Computed values

| Crystal | Symmetry | System | Functional | Remark | Volume [Å³/atom] | lab value |
|---|---|---|---|---|---|---|
| tetragonal AuGaSe2 | #115 | - | PBEsol | - | 24.3 | - |
| monoclinic PbHg5Se6 | #12 | - | BEEF-vdW | - | 27.5 | - |
| Ge3SiC4 | P-6m2 | +2% uniaxial strain along [11-20] | GFN1-xTB (tight binding) | doubtful: it relaxed to a cell whose proportions differ from the given one's by over 8% | 18.6 | - |
| orthorhombic CN6O | #62 | at 4 GPa | r2SCAN+D3(BJ) | - | 10.8 | CN6O (Pnma) at ambient pressure: volume = 13.58 Å³/atom (150 K, diffraction) |
| tetragonal HgCdTe2 | #115 | - | PBEsol | - | 34.4 | - |
| tetragonal HgSnN2 | #122 | - | MACE-MPA-0 (machine-learned potential) | - | 16.7 | - |
| tetragonal TaNb4 | #87 | - | PBEsol | - | 17.5 | - |
| monoclinic C4H9Cl2F3O3PSSb | #14 | - | SevenNet-l3i5+D3(BJ) (machine-learned potential) | - | 13.3 | volume = 13.84 Å³/atom (193 K, diffraction) |
| monoclinic FeCo3Pd4Ni6 | #6 | - | PBEsol | - | 11.9 | - |
| monoclinic Mg2AgGaTe3Se | #9 | - | HSE06 | - | 30.6 | - |
| V4MoSi3C8 | P3m1 | - | PBEsol | - | 11.1 | - |
| Ti3TaC3 | Cmcm | - | MACE-MPA-0 (machine-learned potential) | - | 11.6 | - |
| monoclinic Ag2HgSiS3Te | #8 | - | HSE06 | - | 24.6 | - |
| InBN2 | P3m1 | - | PET-OMat-S (machine-learned potential) | - | 10.8 | - |
| tetragonal PtTe | #84 | - | r2SCAN | - | 24.1 | PtTe (P63/mmc): volume = 19.93 Å³/atom (diffraction) |
| orthorhombic YNi2P2 | #70 | - | r2SCAN | - | 14.9 | - |
| hexagonal dinickel germanide | #194 | +0.8% uniaxial strain parallel to [11-20] | PET-OMAD-S (machine-learned potential) | - | 11.4 | - |
| rhombohedral PtCoO2 | #166 | +3% uniaxial strain parallel to [0001] | PBEsol | - | 10.2 | - |
| orthorhombic CaCu2O3 | #59 | (001)-plane biaxial strain: +0.5% | HSE06 | - | 12.4 | - |
| tetragonal Sc5IrIn4 | #123 | (001)-plane biaxial strain: +1% | PBEsol | - | 20.7 | - |
| Ba3La6CoRu2 | P-31m | - | r2SCAN | - | 38.3 | - |
| trigonal CsAlAsH | #156 | (0001)-plane biaxial strain: +0.8% | PET-OMat-S+D3(BJ) (machine-learned potential) | - | 24.7 | - |
| orthorhombic Ni2Al | #62 | - | EAM (force field) | doubtful: it relaxed to a cell whose proportions differ from the given one's by over 8% | 12.6 | - |
| trigonal Cu2SnBi | #156 | - | PBEsol | - | 19.6 | - |